We ran DFT-r2SCAN on the Ni 2p XPS peak of Co7NiSi16 (Fm-3m) (reference: NiAl, in space group 221) and found that its binding energy relative to the Fermi level is 853.82 eV, its core-level shift is 1.02 eV, its ΔBE (initial-state contribution) is 0.84 eV and its final-state contribution to the CLS is 0.19 eV.

We ran HSE06 + spin-orbit coupling on LaTiGe3 (P63/mmc) and found that its undoped Seebeck coefficient at 300 K in the density-of-states scattering model is 0 uV/K, its undoped Seebeck coefficient at 600 K in the density-of-states scattering model is 11 uV/K and its undoped Seebeck coefficient at 900 K in the density-of-states scattering model is 25 uV/K.

When In2S3 (R-3) is calculated with DFT-r2SCAN, the u_rms,∥c(In, 298 K) is 0.114 Å, the root mean square atomic displacement (In, ⊥ c, 298 K) is 0.098 Å, the u_rms,∥c(S, 298 K) is 0.108 Å and the root mean square atomic displacement (S, ⊥ c, 298 K) is 0.095 Å.

We ran HSE06 + spin-orbit coupling on p-type conduction in molybdenum disulfide (MoS2) (P-6m2) and found that its (S²σ/τ)_max at T = 300 K subject to abs(S) ≥ 100 μV/K is 4.2 ×10¹⁰ W/(m K² s) and its (S²σ/τ)_max at T = 600 K subject to abs(S) ≥ 100 μV/K is 16 ×10¹⁰ W/(m K² s).

When YZrF7 (P2_1) is calculated with DFT-r2SCAN, the largest component of the Pockels tensor is 0.60 pm/V, the maximum n³r is 2.00 pm/V and the max. EO figure of merit n³r/εr (εr parallel to the field) is 0.25 pm/V.

We ran r2SCAN + spin-orbit coupling on Ba2Cd2As3 (C2/m) (remark: The undoped crystal's own electrons and holes change the coefficient by 10 μV/K or more up to 10¹⁹ per cm³ at 600 K and up to 10¹⁹ at 900 K, and the second set's often at heavier doping and lower temperature too. Those values, of which some even have their sign reversed, hang on the gap, and on giving electrons and holes the same relaxation time. r2SCAN usually makes a gap too narrow. HSE06 gives these bands a gap of 0.65 eV) and found that its undoped electrical conductivity over relaxation time at 300 K is 0.0029 ×10¹⁸ per Ω m s, its undoped electrical conductivity over relaxation time at 600 K is 0.20 ×10¹⁸ per Ω m s and its undoped electrical conductivity over relaxation time at 900 K is 0.97 ×10¹⁸ per Ω m s.

We ran DFT-r2SCAN on 2H delafossite copper aluminum oxide (remark: without LO-TO splitting) and found that its highest Γ-point phonon frequency is 862 cm^-1. In the lab, CuAlO2 (rhombohedral delafossite, R-3m) shows a highest zone-centre phonon of 767.2 cm⁻¹ (Raman spectroscopy).

We ran r2SCAN+rVV10 on titanium triselenide (TiSe3) (P2_1/m) (remark: may be too low, without LO-TO splitting) and found that its largest phonon frequency in the Brillouin zone is 344 cm^-1.